Computed values

beta-indium(II) selenide; HSE06@PBE; calculated Eg (direct): 0.981 eV; vs experimental value: band gap 1.28 eV
Ga3AlSb4 in R3m; DFT-PBEsol; calculated Eg (direct): 0.294 eV
Ag2 F6 Li1 Sc1 in Fm3̄m, at 6 GPa; HSE03; calculated Eg (direct): 4.483 eV
Ga1 K1 Se2 in I4̄2d; HSE06@PBE; calculated Eg (direct): 2.622 eV